First-principles data

When Zr2LiAu [P4/mmm] is calculated with PBEsol, the E<sub>f</sub> is -0.2 eV per atom. When YCu<sub>4</sub>Ga [No. 65] is calculated with PET-OMAD-S (machine-learned potential), the E<sub>f</sub> is -0.3 eV per atom. When Tl<sub>2</sub>ZrF<sub>6</sub> [No. 164] is calculated with SevenNet-l3i5 (machine-learned potential), the atomic volume is 19 Å3/atom. We ran PBEsol on LiFe2SiP [I4mm] (remark: without LO-TO splitting) and found that its highest optical phonon frequency at Γ is 459 cm-1. We ran HSE06 on Al<sub>7</sub>As<sub>5</sub>Sb<sub>2</sub> [No. 160] (P = 1.5 GPa) and found that its computed VBM–CBM gap is 1.1 eV. When Ag2CdSiSSe3 [Cm] is calculated with r2SCAN, the min. optical phonon freq. at Γ (imag. as negative) is 29.67 cm-1. We ran PET-OMat-S (machine-learned potential) on Hf3ZrCN3 [Pm-3m] (+0.8% biaxial strain in the (110) plane) and found that its atomic volume is 12 Å3/atom. We ran r2SCAN on AgZn<sub>2</sub>InS<sub>4</sub> [No. 121] and found that its directionally averaged hole effective mass (harmonic mean) is 0.411 m_e. We ran r2SCAN on CuPbAsO<sub>4</sub> [No. 2] (-0.75% biaxial strain parallel to (001)) and found that its unit-cell parameter a is 4.830 Å, its unit cell dimension b is 5.801 Å, its lattice parameter c is 8.033 Å, its calculated density is 6.396 g/cm³, its mean NN distance is 1.812 Å and its minimum distance from As to its nearest neighbors is 1.680 Å. We ran MS0 on fluorite-type BaCl<sub>2</sub> and found that its atomic volume is 33 Å3/atom. Measurements on it find a volume of 32.95 Å³/atom (diffraction). When Sn<sub>2</sub>Si<sub>3</sub> [No. 44] is calculated with r2SCAN, the unit-cell parameter a is 4.141 Å, the unit cell dimension b is 4.173 Å, the lattice parameter c is 29.60 Å, the calculated density is 4.178 g/cm³, the mean NN distance is 2.518 Å and the minimum distance from Si to its nearest neighbors is 2.426 Å. When Fr2CaH4 [I4/mmm] is calculated with r²SCAN+SOC, the atomic volume is 24 Å3/atom. When CdHg<sub>2</sub>ZnS<sub>4</sub> [No. 8] ([100] axis strained uniaxially by -1.5%) is calculated with HISS+SOC, the atomic volume is 23 Å3/atom. When In<sub>5</sub>N<sub>2</sub>PAs<sub>2</sub> [No. 160] is calculated with r2SCAN, the min. optical phonon freq. at Γ (imag. as negative) is 33.16 cm-1. We ran LDA on SrCO3 [P21/m] and found that its directionally averaged hole effective mass (harmonic mean) is 1.814 m_e. When ZnPbSn<sub>2</sub>P<sub>3</sub>Sb [No. 1] (-0.5% biaxial strain parallel to (100)) is calculated with r2SCAN, the ΔE vs. the undeformed cell is 0.191 meV atom⁻¹ and the direction-averaged in-plane stress σ<sub>ip</sub> (positive for tension) is -0.226 GPa. We ran LDA on SnZnTe<sub>2</sub> [No. 156] and found that its Voigt–Reuss–Hill shear modulus is 12.17 GPa, its VRH Young's modulus is 31.80 GPa, its stiffness matrix element C11 is 63.35 GPa, its stiffness matrix element C12 is 28.16 GPa, its stiffness matrix element C13 is 13.62 GPa and its stiffness matrix element C33 is 31.03 GPa. When BaCdO<sub>2</sub> [No. 166] is calculated with r2SCAN, the directionally averaged hole effective mass (harmonic mean) is 0.927 m_e. We ran r2SCAN on WPd<sub>3</sub> [No. 139] ([110] axis strained by +2%, remaining dimensions unchanged) and found that its computed VBM–CBM gap is 0.0 eV. When AgAl<sub>3</sub>As<sub>2</sub>Se<sub>2</sub> [No. 115] is calculated with WC, the computed VBM–CBM gap is 1.0 eV. We ran r2SCAN on Cs<sub>2</sub>NaSbSe<sub>4</sub> [No. 121] and found that its electron effective mass is 0.91 m_e. We ran AM05 on GeTiN<sub>2</sub>O [No. 107] and found that its atomic volume is 14 Å3/atom. We ran r2SCAN on CdHgZn<sub>2</sub>S<sub>4</sub> [No. 8] (P = 2 GPa) and found that its min. optical phonon freq. at Γ (imag. as negative) is 22.50 cm-1. We ran PBEsol+D3(BJ) on Al<sub>4</sub>P<sub>3</sub>As [No. 160] and found that its directionally averaged hole effective mass (harmonic mean) is 0.331 m_e. When In<sub>6</sub>N<sub>2</sub>P<sub>2</sub>SbAs [No. 1] is calculated with PBEsol, the density of states within about 0.4 eV of the Fermi energy is 0.090 states/eV per atom. When TaNO [C2/m] (+1.2% biaxial strain in the (100) plane) is calculated with PBEsol, the ΔE vs. the undeformed cell is 4.243 meV atom⁻¹ and the direction-averaged in-plane stress σ<sub>ip</sub> (positive for tension) is 4.229 GPa. We ran PBEsol on alpha-GeTe [R3m] and found that its computed VBM–CBM gap is 0.4 eV. Experiment gives GeTe (R3m) an optical gap of 0.8 eV (crystalline, approximate absorption edge, probably Burstein-shifted above the true gap). We ran BEEF-vdW on Fe2P-type Pt<sub>2</sub>Ge [No. 189] and found that its density of states within about 0.4 eV of the Fermi energy is 0.254 states/eV per atom. When YCuSe<sub>2</sub> [No. 166] is calculated with PET-MAD-S 1.6 (machine-learned potential) (remark: without LO-TO splitting), the highest optical phonon frequency at Γ is 314 cm-1. When Mg2Sc2MoWO8 [C2/m] (+1.5% uniaxial strain along [010]) is calculated with HSE06 (remark: not the ground state), the longest O bond length in the first coordination shell is 2.145 Å and the mean ε<sub>trans</sub> is -0.468 %. When PtZnC<sub>4</sub>N<sub>4</sub> [No. 132] is calculated with HSE06, the computed VBM–CBM gap is 5.5 eV. When PtGe<sub>2</sub> [No. 225] is calculated with PBEsol (remark: without LO-TO splitting), the highest optical phonon frequency at Γ is 171 cm-1.